Compound & Symmetry & Case & Method & Remark & Result & measured \\
\hline
Ga$_{4}$AlP$_{5}$ & R3m & +6.75% shear deformation between [11-20] and [1-100] & DFT (r2SCAN) & - & electron effective mass m* 0.37 m0 & - \\
NbW$_{3}$Se$_{8}$ & P-6m2 & ε$_{biax}$ = +3% in the (0001) plane & LAK & - & density of electronic states g(E) within roughly 0.4 eV on either side of the Fermi level 0.215 states/eV per atom & - \\
CdHfO$_{3}$ & Cm & - & DFT-PBE & - & enthalpy of formation -2.37 eV atom⁻¹ & - \\
SrZn$_{2}$Ge$_{2}$ & I4/mmm & - & SevenNet-0 (machine-learned potential) & - & mean atomic volume 21.1 Å³ per atom & - \\
BiSbSeTe$_{2}$ & - & 2D sheet & DFT (r2SCAN) & - & electron effective mass m* 0.11 m0 & - \\
CdI2-type HfSe$_{2}$ & - & ε$_{biax}$ = +3% in the (0001) plane, all other strains zero & DFT (LDA) & without LO-TO splitting & highest-frequency Γ mode without LO–TO splitting 205 cm-1 & - \\
YAlN$_{2}$ & R3m & - & MS2 & - & harmonic mean of the directional hole effective masses 2.466 m0 & - \\
Pb$_{2}$YTaS$_{6}$ & C2/m & - & DFT-PBE & - & mean atomic volume 24.7 Å³ per atom & - \\
OsC$_{2}$ & Pmmn & - & PET-OMat-S (machine-learned potential) & - & mean atomic volume 12.1 Å³ per atom & - \\
Ta$_{3}$VO$_{10}$ & Amm2 & - & DFT-PBE & doubtful & harmonic mean of the directional hole effective masses 4.707 m0 & - \\
LaYAl$_{2}$O$_{6}$ & I-42m & ε = +1% along [001], all other strain components zero & DFT-PBEsol & - & E$_{strain}$ 1.085 meV per atom; uniaxial stress (tension positive) 3.738 GPa & - \\
Ni$_{2}$PtPd & P4/mmm & - & DFT-PBE & - & mean atomic volume 13.3 Å³ per atom & - \\
Bi$_{2}$Br$_{2}$ClI$_{3}$ & - & 2D sheet & DFT-PBE & doubtful & electron affinity (EA) 4.08 eV & - \\
DyMn2Si2 & I4/mmm & - & PET-OMat-S (machine-learned potential) & - & mean atomic volume 15.6 Å³ per atom & - \\
Mn$_{6}$AuAlC$_{2}$ & P4/mmm & - & DFT (r2SCAN) & - & density of electronic states g(E) within roughly 0.2 eV on either side of the Fermi level 0.439 states/eV per atom; spin polarization near the Fermi level -17.39 %; highest spin magnetic moment among all atomic sites 3.132 μB & - \\
LaYGa2O6 & P4/mmm & at 4 GPa & DFT-PBEsol & - & mean atomic volume 11.0 Å³ per atom & - \\
Pt$_{2}$ZnCoO$_{4}$ & P2/m & - & DFT-PBEsol & - & mean atomic volume 10.6 Å³ per atom & - \\
body-centered cubic V & - & ε$_{biax}$ = +1.5% in the (110) plane & EAM (force field) & - & mean atomic volume 14.1 Å³ per atom & unstrained V (Im-3m): volume 13.83 Å³/atom (298 K, diffraction) \\
C15 TaV2 & Fd-3m & +2% uniaxial strain along [001] & DFT (LDA) & - & density of electronic states g(E) within roughly 0.2 eV on either side of the Fermi level 1.345 states/eV per atom; E$_{strain}$ 2.198 meV per atom; uniaxial stress (tension positive) 2.761 GPa & - \\
LaLuAl$_{2}$O$_{6}$ & I-42m & under 3 GPa & PET-OMat-S (machine-learned potential) & - & mean atomic volume 10.4 Å³ per atom & - \\
Y$_{3}$TiO$_{6}$ & P-62m & - & DFT (r2SCAN) & - & enthalpy of formation -3.48 eV atom⁻¹ & - \\
Li2SbBiO6 & R3 & - & hybrid DFT (HSE06) & - & computed direct band gap 3.325 eV & - \\
Pt & Fm-3m & -0.8% biaxial strain in the (001) plane & DFT-PBEsol & - & computed energy gap 0.00 eV & unstrained Pt (Fm-3m): band gap 0 eV (a metal, no gap) \\
Cu$_{2}$AgF$_{3}$ & P-3m1 & - & DFT-PBEsol & - & enthalpy of formation -0.84 eV atom⁻¹ & - \\